[RPBE] Hg3Zn3Se3Te2S [P31m], point defect Va_{Se}×, 36-atom supercell, referenced to the pure elements (remark: doubtful: it includes the strain energy of another functional's geometry): formation energy E_f = 1.06 eV
[r2SCAN meta-GGA] ordered Ge0.2Si0.8C [Imm2], point defect B_{Si} (site 1 of 2), 12.5% B doping: length of lattice vector a = 3.064 angstrom, lattice constant b = 15.39 angstrom, lattice constant c = 4.365 angstrom, average bond length at the dopant site (4 nearest neighbors) = 1.744 angstrom, relative change in volume per atom = -3.224 %
[MACE-MPA-0+D3(BJ) (machine-learned potential)] Sn3S2Se4 [Cm]: heat of formation = -0.45 eV per atom
[rigid-ion Morse (force field)] scandium aluminate(11-20) surface [R3c], 7.7 Å slab: surface energy γ = 2.14 J/m^2
[GGA-PBEsol] AlBN2 [P3m1], (11-20) surface, 7.1 Å film: surface energy γ = 1.18 J/m^2
[PBE+D3(BJ)] HfSnS2Se2 [P2/m], sheet, 3 layers: electron work function = 5.92 eV
[PBE+D3] ordered Bi2Se0.5S0.5 [P-3m1], point defect Te_{S}, 1 in every 6 substituted (remark: doubtful: it includes the strain energy of another functional's geometry): substitutional energy = 0.28 eV
[GGA-PBEsol] NiO [R-3m], neutral O vacancy, 28-atom cell: calculated widest gap in the density of states around E_F = 0.382 eV, calculated E_LUMO − E_HOMO = 0.382 eV; vs experiment: undoped NiO (R-3m): band gap = 3.5 eV (4 K, optical reflectivity)
[r²SCAN+D4] Bi2InSbS2Te4 [Pm], sheet, 2 layers (remark: doubtful): ionisation energy = 5.13 eV
[HSE06@PBE] lithium nitride hydride(001) surface [I41/a], 12.3 Å slab: ionisation energy = 3.24 eV
[PET-OMat-S (machine-learned potential)] Co3Mn(111) surface [Pm-3m], 5.9 Å slab: surface energy γ = 2.34 J/m^2
[GGA-PBEsol] C4Si(10-11) surface [R-3m], 9.5 Å slab: electron work function = 5.14 eV
[WC] BaSrZn2Ge2 [P-6m2], point defect Ge_{i}×, 24-atom supercell: D(E) averaged from about 0.4 eV below to about 0.4 eV above E_F = 0.366 states/eV per atom
[MS2] Cd2SSe [P3m1], (11-20) surface, 8.4 Å film (remark: doubtful: it includes the strain energy of another functional's geometry): surface energy γ = 0.32 J/m^2
[GGA-PBEsol] CoNi3O6 [R3]: net magnetic moment μ = 0.27 Bohr magnetons per atom
[GLLB-SC] ordered Mg0.5Hg0.5S(11-20) surface [R3m], 8.3 Å slab: calculated smallest direct gap = 3.115 eV
[GGA-PBEsol] cotunnite-type calcium hydride(010) surface, 8.9 Å slab: calculated smallest direct gap = 3.310 eV
[DFT-LDA] ScVSi4, slab cut parallel to the (110) plane, ~8 Å thick, indexed on the ordered crystal's axes, outermost Sc replaced by Y (remark: doubtful: the cells may differ in a second way, such as a distortion that only some of them made, so their differences needn't come from the stated change): net magnetic moment μ = 0.00 Bohr magnetons per atom
[DFT-LDA] 1T-chromium ditelluride, two-dimensional (2D) nanosheet, 4-layer slab: D(E) averaged from about 0.2 eV below to about 0.2 eV above E_F = 0.587 states/eV per atom, spin polarisation near the Fermi level = 56.36 %, largest local magnetic moment (spin contribution) = 2.476 μ_B
[GGA-PBE] distrontium cuprate(001) surface [Immm], 12.7 Å slab: surface energy γ = 0.59 J/m^2
[GGA-PBEsol] NbW2Mo(010) surface [Imm2], 9.1 Å slab (remark: doubtful: it includes the strain energy of another functional's geometry): surface energy γ = 3.17 J/m^2
[r2SCAN meta-GGA] PbS [P63mc], (10-10) surface, 7.1 Å film: ionisation energy = 5.23 eV; vs experiment: PbS (Fm-3m): ionisation energy = 5 eV (photoemission threshold)
[HSE06@PBE] In2Ga2S3Te [Cm]: calculated VBM–CBM gap = 1.34 eV
[r2SCAN meta-GGA] marcasite-type copper diselenide(010) surface, 6.1 Å slab: D(E) averaged from about 0.2 eV below to about 0.2 eV above E_F = 0.502 states/eV per atom
[DFT-LDA] lithium chloride(10-10) surface [P63mc], 3.4 Å slab: ionisation energy = 7.82 eV
[PBE+D3(BJ)] LaScTe3 [P3m1], two-dimensional (2D) nanosheet, 2-layer slab: cleaving energy = 0.40 J/m^2
[DFT-LDA] SnGeO4 [Pmn21], neutral Sn vacancy, 24-atom cell: total magnetization of the cell = 3.94 μ_B, largest local magnetic moment (spin contribution) = 0.577 μ_B
[r2SCAN meta-GGA] ordered Zr0.5Ti0.5Se2 [P2/m], two-dimensional (2D) nanosheet, layer count 1 (remark: doubtful: it includes the strain energy of another functional's geometry): heat of formation = -1.39 eV per atom
[PBE+D3(BJ)] Al4Sb3Bi [Pmm2] (remark: doubtful: it includes the strain energy of another functional's geometry): heat of formation = -0.03 eV per atom
[GGA-PBE] Ti2SiGe [C2/m], (010) surface, 3.7 Å film: surface energy γ = 1.61 J/m^2
[r²SCAN+rVV10] lanthanum hexaboride [Pm-3m]: D(E) averaged from about 0.2 eV below to about 0.2 eV above E_F = 0.121 states/eV per atom
[GGA-PBE] yttrium tetraboride(100) surface [P4/mbm], 7.0 Å slab (remark: doubtful: it includes the strain energy of another functional's geometry): surface energy γ = 2.57 J/m^2